formula  space group  system  experimental value  method  result
Cs₃LiGe₄  #62  -  -  PBEsol  V/N 34.0 Å3/atom
Zr₄CAs₄  #139  -  -  PET-OMat-S (machine-learned potential)  V/N 26.5 Å3/atom
Pd₂CrO₄  #227  -  -  r2SCAN  maximum atom-resolved spin moment 3.220 Bohr magnetons
CoNiSi₂  #4  +1% uniaxial strain along [001]  -  PBE  V/N 11.2 Å3/atom
cubic perovskite KNiF₃  #221  +2.4% uniaxial strain along [110]  unstrained KNiF3 (cubic, Pm-3m): ordered moment = 2.2 μB (for Ni, 4.2 K)  HSEsol  maximum atom-resolved spin moment 1.765 Bohr magnetons
InSb  #216  on the lattice of GaSb  unstrained InSb (F-43m): shear modulus = 22.1 GPa (isotropic average of measured elastic constants), C11 = 67.2 GPa (single crystal, 298 K, adiabatic), C44 = 30.2 GPa (single crystal, 300 K); unstrained InSb (zincblende, F-43m): Young's modulus = 61.9 GPa (isotropic polycrystal average), C12 = 36.7 GPa (298 K)  PBE  modulus of rigidity (Hill average) 18.40 GPa; modulus of elasticity (Hill average) 51.54 GPa; elastic constant C11 100.8 GPa; elastic constant C12 78.75 GPa; elastic constant C44 25.91 GPa
ScGa2AlSe6  R3  -  -  r2SCAN  hole eff. mass (directional harmonic avg.) 1.071 mₑ
InGaS₂  #164  +1.5% biaxial strain in the (0001) plane, other dimensions held  -  PBE+D3(BJ)  lowest Γ-point phonon frequency excluding acoustic modes (imaginary reported as negative) 17.08 cm-1